Calculated properties

PBE predicts that a (11-20) slab of FeN2Ta (space group No. 187) (7.4 Å slab) has a surface energy of 1.67 J/m². PBE0 gives a sheet of β-MgCl2 (space group P-3m1) (1 layer) an ionization potential of 9.63 eV. PBEsol predicts that a (010) slab of B2CoFe (space group No. 26) (3.9 Å slab) has a mean distance to the nearest neighbour of 1.859 Å, a distance between the film's outermost nuclei of 2.778 Å and a shortest distance between two atoms of 1.689 Å. Experiment gives BN (P-6m2) an optical gap of 6.04 eV (deep-UV cryogenic micro-photoluminescence of the exciton). HSE06 predicts that boron nitride (space group No. 187) has a calculated widest gap near the Fermi level of 5.653 eV and a calculated gap between filled and empty levels of 5.653 eV. PBE gives AlIn4N6Sc (space group No. 8) (remark: doubtful) a mean electronic relative permittivity of 7.378 and a long-wavelength refractive index (mean over directions) of 2.716. WC predicts that a freestanding sheet of ordered W0.5Mo0.5Se2 (space group No. 59) (layer number N = 1) has an electron affinity of 3.73 eV. PW91 predicts that the (10-10) surface of ZnAl2 (space group P-3m1) (14.5 Å film) (remark: doubtful: it includes the strain energy of another functional's geometry) has a surface energy of 0.76 J/m². WC gives a (11-20) slab of AlGaNP (space group No. 156) (3.5 Å slab) an electron affinity of 3.08 eV. PBE predicts that AlGaInN4Y (space group No. 8) has a hole mass (harmonic mean over directions) of 1.742 m_e. HSE03 predicts that a (11-20) slab of B2PSb (space group No. 156) (3.5 Å slab) has a calculated smallest direct gap of 1.371 eV. As measured, undoped TlCl (Pm-3m) has a band gap of 3.22 eV (indirect). HSE06@PBE gives Br substituting for Cl in TlCl (space group Cmcm) (1 in 12) a calculated widest gap near the Fermi level of 3.076 eV and a calculated gap between filled and empty levels of 3.076 eV. r2SCAN predicts that a (110) film of SrAg2 (about 8 Å thick, with Al for the outermost Ag) (remark: doubtful) has a density of states within about 0.2 eV of the Fermi level of 0.538 states/eV per atom. PBEsol gives CrGeTe2 (space group No. 58) a density of states within about 0.2 eV of the Fermi level of 0.276 states/eV per atom, a spin polarisation near the Fermi level of 94.06 % and a largest spin moment on one atom of 3.649 μB. Measurements on MgGeO3 (Pbca) find an optical gap of 5.68 eV (polycrystal, 295 K, diffuse reflectance). HSEsol predicts that ilmenite-type magnesium metagermanate (space group No. 148) has a calculated band gap of 5.35 eV. rSCAN predicts that As_Si (site 5 of 7) in ordered TaWGe0.5Si3.5 (space group No. 8) (dopant: As, 14.3%) has a density of states within about 0.4 eV of the Fermi level of 0.247 states/eV per atom. PBE predicts that BiNb (space group No. 109) has a volume of 23.2 Å³ per atom. PBEsol predicts that LiRhB2 (space group P-6m2) (remark: doubtful: the average over energy may be far from the value at the Fermi level itself, and can even change the other way) has a density of states within about 0.4 eV of the Fermi level of 0.377 states/eV per atom. WC predicts that vanadium replacing Ti (site 2 of 2) in NbO8Ti3 (space group No. 65) (1-in-6 replacement) has a density of states within about 0.4 eV of the Fermi level of 0.375 states/eV per atom, a spin polarisation near the Fermi level of 31.48 %, a net spin moment of the cell of 2.812 μB and a largest spin moment on one atom of 1.540 μB. PBEsol predicts that Al6As3PSb2 (space group No. 157) (remark: doubtful) has a mean electronic relative permittivity of 10.38 and a long-wavelength refractive index (mean over directions) of 3.222. revTPSS gives Pt_Mn in F2Li3MnO2 (space group No. 65) (1-in-4 replacement) a net spin moment of the cell of 3 μB and a largest spin moment on one atom of 3.499 μB. PBEsol predicts that Vac_Si× in B20 osmium monosilicide (simulation box of 32 atoms) (remark: doubtful) has a net spin moment of the cell of 0.438 μB and a largest spin moment on one atom of 0.113 μB. MACE-MPA-0 (machine-learned potential) predicts that Ti substituting for Nb (site 2 of 2) in LaYNb2O8 (space group C2) (1 in 4) has a substitution energy of 0.41 eV. PBEsol predicts that NbSi4Ti (space group No. 22) has a density of states within about 0.2 eV of the Fermi level of 0.255 states/eV per atom, a shear modulus (Hill average) of 129.5 GPa and a Young's modulus (Hill average) of 309.6 GPa. In experiments on MoSSe (P3m1), the optical gap is 1.78 eV (film, 1 layer, 0 K, photoluminescence of the neutral exciton). HSE06@PBE predicts that MoSSe (space group No. 8) has a calculated band gap of 1.28 eV.